IO2 (P21/c): theory against experiment

Density. In the lab it is 4.97 g/cm³. Calculations give 5.56 g/cm³ with r²SCAN+rVV10 and 5.27 g/cm³ with r2SCAN.

Highest zone-center phonon (calculated without LO-TO splitting). Measurements give 830 cm⁻¹ (Raman spectroscopy). Calculations give 831 cm⁻¹ with r²SCAN+rVV10.

Volume. Measurements give 16.22 Å³/atom (298 K, diffraction). Calculations give 16.68 Å³/atom with r2SCAN and 15.83 Å³/atom with r²SCAN+rVV10.